Calculated properties

In experiments on TiO2 (P42/mnm), the formation enthalpy is -943.9 kJ/mol (298 K, CODATA review of thermochemical data).
Task: estimate the DFT (LDA) result for rutile TiO2 (#136).
Answer: E_f -3.39 eV per atom

Task: estimate the optB88-vdW result for beta-Po (remark: doubtful).
Answer: bulk modulus K 46 GPa